Calculated properties

| compound | symmetry | experimental value | theory | remark | volume [Å³/atom] |
|---|---|---|---|---|---|
| NaGeP | P63mc | - | r2SCAN+rVV10 | - | 21.3 |
| Zr6InC | R-3 | - | PBEsol | - | 20.3 |
| Ag4ScCa2Ge3 | P-4m2 | - | PBEsol | - | 20.5 |
| AlCu5Ni6 | Immm | - | EAM (force field) | - | 11.6 |
| Cd3Au7 | C2/m | - | PBEsol | - | 17.7 |
| NiIr2 | Immm | - | PBEsol | - | 12.9 |
| K2O | P-3m1 | K2O (Fm-3m): volume 22.22 Å³/atom (diffraction) | PBEsol | doubtful | 29.9 |
| InLuTe2 | Cm | - | HSE06 | - | 33.6 |
| Zr5Ru4Cu | P4/mmm | - | r2SCAN | - | 17.3 |
| ordered YSe0.25S1.75 | P1 | - | PBEsol | - | 22.6 |
| Co2PdNi6 | C2/m | - | PBEsol | - | 10.9 |
| Cs2TeCl4I2 | I4/mmm | - | r2SCAN | - | 37.7 |
| In8CuCoPd2 | I4/mmm | - | PET-OMat-S (machine-learned potential) | - | 21.6 |
| AlCo4 | C2/m | - | r2SCAN | doubtful | 11.5 |
| ideal β-cristobalite SiO2 | - | volume 15.04 Å³/atom (diffraction) | r2SCAN | - | 16.9 |
| Ni6ErYSi4 | P6/mmm | - | PET-OMat-S (machine-learned potential) | not the ground state | 13.8 |
| SbS2 | C2/m | - | MACE-MPA-0+D3(BJ) (machine-learned potential) | - | 23.0 |
| Ti4PdAu | P4/mmm | - | rMS-RPBEl | - | 16.6 |
| Ru4CrTi3 | P4/mmm | - | PBEsol | - | 13.8 |
| Rb6TaNbSe6Te2 | Cm | - | PET-OMAD-S+D3(BJ) (machine-learned potential) | - | 33.8 |
| LaZr8 | I4/mmm | - | r2SCAN+SOC | - | 24.3 |
| TiEuO3Cl | C2/m | - | SevenNet-l3i5 (machine-learned potential) | - | 16.0 |
| AgLa2F8 | C2/m | - | SevenNet-l3i5 (machine-learned potential) | - | 17.4 |
| ordered Bi2S0.5Se2.5 | Cm | - | rev-vdW-DF2 | - | 28.5 |
| Ag2PtRh2Pd | C2/m | - | r2SCAN+rVV10 | - | 15.0 |
| LaYPo2 | P4/mmm | - | r2SCAN-L | - | 34.2 |
| InPd2Np2 | P4/mbm | - | PBEsol | not the ground state | 21.2 |
| Fe3As | P63/mmc | - | r2SCAN | doubtful | 12.7 |
| Fe2Te | P-3m1 | - | r2SCAN+rVV10 | doubtful | 19.1 |
| ordered Cs0.5K0.5CaBi | P4mm | - | PBEsol | - | 41.9 |
| ordered Ag2Cd0.5Hg0.5SnS2Se2 | P1 | - | PET-MAD-S 1.6 (machine-learned potential) | - | 26.2 |
| AgCuB2C8N8 | F-43m | - | SCAN+rVV10 | - | 16.9 |